DFT results

Formula & Symmetry & Case & Theory & Remark & Result & measured \\
\hline
(001)-oriented InAlPSb surface & P2$_{1}$/m & 9.7 Å film & HSE06 & doubtful: it includes the strain energy of another functional's geometry & surface energy 0.29 J/m² & - \\
CuAlSeTe & I2$_{1}$2$_{1}$2$_{1}$ & Vac$_{Te}^{×}$ center, 32-atom cell, from the pure elements & PBEsol & - & formation energy 2.73 eV & - \\
Ag$_{2}$Cu$_{7}$Al$_{3}$ & Imm2 & Vac$_{Al}^{×}$ center (next to 2 Ag and 10 Cu), 36-atom cell & HSEsol & - & density of states within about 0.4 eV of the Fermi level 0.239 states/eV per atom & - \\
BaSrMgH6 & P3m1 & - & PET-OMAD-S+D3(BJ) (machine-learned potential) & - & transverse speed of sound in a polycrystal 3.104 km/s; elastic Debye temperature 443.5 K & - \\
D019 MoIr$_{3}$ & - & Sr$_{Mo}$ center, 1 in 6 & LDA & doubtful: it includes the strain energy of another functional's geometry & substitution energy 3.02 eV & - \\
RhPtGa$_{4}$ & P4/mmm & Pb$_{Ga}$ center, 1 in 16 & PET-OMAD-S (machine-learned potential) & - & substitution energy 1.08 eV & - \\
rock-salt tantalum carbide & Fm-3m & - & PBEsol & - & volume 10.9 Å³ per atom & volume 11.04 Å³/atom (diffraction) \\
SbAs$_{3}$Te$_{6}$ & P2$_{1}$/m & Si$_{As}$ center (site 1 of 3), 1 in 12 & vdW-DF2 & doubtful: it includes the strain energy of another functional's geometry & substitution energy 0.54 eV & - \\
La$_{2}$BiSbTe$_{2}$ & P-4m2 & Mn$_{Bi}$ center, 1 in 4 & r2SCAN-L & doubtful: the moment doesn't fit the electron count, so bands are partly filled on this k-mesh & net spin moment of the cell 5.328 μB; largest spin moment on one atom 4.259 μB & - \\
Hf$_{5}$Te$_{4}$ & I4/m & Y$_{Hf}$ center (12-fold site), 20% Y & HSE06 & - & density of states within about 0.4 eV of the Fermi level 0.556 states/eV per atom & - \\
CuAu$_{3}$Ag$_{6}$ & C2 & - & MACE-MPA-0 (machine-learned potential) & - & volume 17.5 Å³ per atom & - \\
RuRhPt6 & P4/mmm & neutral Rh vacancy, 32-atom cell & r²SCAN & - & mean outward shift of the defect site's first shell of neighbours -0.036 Å; largest shift of a host atom 0.053 Å & - \\
TaMoC$_{2}$ & P-3m1 & Vac$_{Mo}^{×}$ center, 36-atom cell & HSE06 & - & density of states within about 0.4 eV of the Fermi level 0.451 states/eV per atom & - \\
(010)-oriented Nb$_{2}$WMo$_{3}$ surface & Cmmm & 20.2 Å film & r2SCAN+SOC & - & surface energy 2.97 J/m² & - \\
Ba$_{4}$Mn$_{3}$NiAs$_{4}$N$_{2}$ & P1 & - & PBEsol & doubtful & net magnetic moment 0.10 μB per atom & - \\
Fe$_{3}$CoNi$_{12}$ & P4/mmm & - & EAM (force field) & - & elastic constant C44 117.8 GPa; Poisson's ratio (Hill average) 0.308 & - \\